In2Al3As5 (space group R3m), +1% biaxial strain in the (0001) plane; LDA; volume per atom: 25 Å^3/atom
MgZnO2 (space group P3m1), -1.5% uniaxial strain along [1-100]; PET-OMAD-S (machine-learned potential); volume per atom: 12 Å^3/atom
Hf2Se6Sn (space group Immm, orthorhombic), at 1 GPa; PBE; volume per atom: 24 Å^3/atom
CdN2Si (space group R3m, rhombohedral); PBE+D3(BJ); volume per atom: 12 Å^3/atom
B2InSb3 (space group Fmm2, orthorhombic); rVV10; volume per atom: 27 Å^3/atom
half-Heusler LiNZn; LDA; volume per atom: 9 Å^3/atom [expt.: volume 9.67 Å³/atom (diffraction)]
In3P2Sb (space group P3m1); PBEsol; volume per atom: 28 Å^3/atom
TiNbCo6 (space group P4/mmm); SevenNet-l3i5 (machine-learned potential); volume per atom: 12 Å^3/atom
tausonite (O3SrTi), +0.5% uniaxial strain along [111]; LDA; volume per atom: 11 Å^3/atom [expt.: unstrained O3SrTi (Pm-3m): volume 11.91 Å³/atom (diffraction)]
CSi3 (space group R3m, rhombohedral), at 5 GPa; r²SCAN; volume per atom: 14 Å^3/atom
AlCoSbZr6 (space group P-6, hexagonal); PBEsol; volume per atom: 20 Å^3/atom
WO3 (space group Pm-3m); PBE; volume per atom: 14 Å^3/atom [expt.: WO3 (P21/c): volume 13.24 Å³/atom (diffraction)]